First-principles data

According to PBEsol, Cu₂AgI₄ in P-42m, tetragonal has a lowest optical phonon at the zone centre (negative if imaginary) of 44.08 cm⁻¹.
At the r2SCAN+D3(BJ) level, BaB2GeO6 in R-3 (+1.5% uniaxial strain along [0001]) (remark: without LO-TO splitting) shows a top optical phonon of 1245 cm-1.
According to SevenNet-0+D3(BJ) (machine-learned potential), SnMgSeO₆ in P312, trigonal has a lowest optical phonon at the zone centre (negative if imaginary) of 103.3 cm⁻¹.
At the PET-OMat-S (machine-learned potential) level, ordered Hf₀.₅Zr₁.₅Au in P4mm, tetragonal (remark: without LO-TO splitting) shows a top optical phonon of 194 cm-1.
According to PET-OMat-S (machine-learned potential), Zn₂CuAg in Pmmn, orthorhombic has an elastic Debye temperature of 202.7 K.
At the r²SCAN level, ordered Cs₀.₇₅Rb₀.₂₅O in C2, monoclinic shows a hole mass (harmonic mean over directions) of 3.907 m_e, a highest zone-centre vibration of the computed cell of 824.7 cm⁻¹ and an energy of mixing from CsO and RbO in the Cmce structure of 4.405 meV/atom.
At the r²SCAN level, Mo₂TaTi₂ in R-3m, rhombohedral shows a resistivity times mean free path, ρλ (along c) of 9.382 10⁻¹⁶ Ω m².
At the PBEsol level, Zn₂AgMg in I-4m2, tetragonal shows a phonon-limited resistivity at 300 K of 7.4 μΩ cm.
At the vdW-DF2 level, IrMoV₂ in Fm-3m, cubic shows an energy of formation of -0.33 eV/atom.
According to PBEsol, IrCoBaO₆ in P312, trigonal has a density of states within about 0.4 eV of the Fermi level of 0.580 states/eV per atom, a shear modulus (Hill average) of 37.89 GPa, a Young's modulus (Hill average) of 101.0 GPa, a highest zone-centre vibration of the computed cell of 713.0 cm⁻¹, an energy of mixing from BaIr2O6 and BaCo2O6 in the P-31m structure of -58.35 meV/atom and a Poisson's ratio (Hill average) of 0.332.
At the r2SCAN+rVV10 level, beta-KrF2 in P42/mnm (remark: without LO-TO splitting) shows a top optical phonon of 523 cm-1.
According to HSE06, YPd2Al in P63/mmc (+3.38% shear strain between [11-20] and [1-100]) has a lowest optical phonon at the zone centre (negative if imaginary) of 72.65 cm⁻¹.
At the vdW-DF2 level, CaLi₄N₂ in I4₁/amd, tetragonal shows a mean electron mass of 0.33 m_e.
At the HSE12s level, ordered BeS₀.₅Se₀.₅ in P-4m2, tetragonal (under 4 GPa pressure) shows a computed band gap of 3.29 eV.
At the optB88-vdW level, BiInCu in P6₃mc, hexagonal shows a volume of 25.0 Å³/atom.
According to HSE06, Zn₂Mg₂S₃Se in P3m1, trigonal (uniaxial strain ε = -1% along [11-20]) has a volume of 22.1 Å³/atom.
According to AM05, La₂Zn in C2/c, monoclinic (remark: doubtful: it includes the strain energy of another functional's geometry) has an energy of formation of -0.11 eV/atom.
At the LDA level, Ba2Te2Se3S in Fmm2 (remark: doubtful: it includes the strain energy of another functional's geometry) shows an energy of formation of -1.07 eV/atom.
According to PBEsol, Mn₂Y₄Zn₃Mg₃ in I4/mmm, tetragonal has a density of 4.894 g/cm³, a mean distance to the nearest neighbour of 2.920 Å, a lattice constant a of 4.849 Å, a lattice constant c of 21.20 Å, a mean distance from Mg to its 12 nearest neighbours of 3.112 Å and a mean distance from Zn to its 12 nearest neighbours of 3.109 Å.
At the PBEsol level, Fe2SnSi3 in I4mm shows an energy of mixing from FeSi2 and FeSn2 in the P4/mmm structure of 98.68 meV/atom, a Poisson's ratio (Hill average) of 0.256, a longitudinal speed of sound in a polycrystal of 6.704 km/s, a transverse speed of sound in a polycrystal of 3.842 km/s and an elastic Debye temperature of 530.5 K.
At the N12 level, Ag₅ZnHf₆ in Cmm2, orthorhombic shows a computed band gap of 0.00 eV.
According to r2SCAN+rVV10, NaMgSb in P4/nmm has an energy of formation of -0.64 eV/atom.
According to PBEsol, PbAuAs in P3m1, trigonal has a volume of 23.6 Å³/atom.
At the LAK level, Rh₁₀ScZr in C2/m, monoclinic (remark: doubtful: it includes the strain energy of another functional's geometry) shows an energy of formation of -0.39 eV/atom.
According to HSE06, Cd₃Be₃S₅Se in P3m1, trigonal has a computed smallest direct gap of 2.396 eV.
According to r²SCAN, Y2H2O2SeS in Pm (on the lattice of In2H2O2SeS) has a mean distance to the nearest neighbour of 1.615 Å and a mean distance from the Y site to its 3 nearest neighbours of 2.302 Å.
At the r2SCAN+rVV10 level, HfSrF₆ in R-3m, rhombohedral shows a mean electron mass of 0.79 m_e.
According to HSE03, Ni₂IrY₃ in P4/mmm, tetragonal has a computed band gap of 0.00 eV.
According to r²SCAN, Zn₂MgO₃ in I-4m2, tetragonal (-0.75% biaxial strain parallel to (110)) has a computed smallest direct gap of 1.948 eV. Measurements on Zn2MgO3 (alloy, P63mc) find a band gap of 3.99 eV (film, optical transmission).
According to r²SCAN, W₅Ta₄ in P-3m1, trigonal has a density of states within about 0.2 eV of the Fermi level of 0.655 states/eV per atom.
At the r²SCAN level, NbTaMg₄N₆ in Cm, monoclinic shows a lattice constant a of 5.953 Å, a lattice constant b of 10.13 Å, a lattice constant c of 5.240 Å, a density of 4.785 g/cm³, a mean distance to the nearest neighbour of 1.975 Å and a β of the conventional cell of 90.02 °.
At the HSE06 level, MgSr₂As₂ in Cmc2₁, orthorhombic shows a computed band gap of 1.85 eV.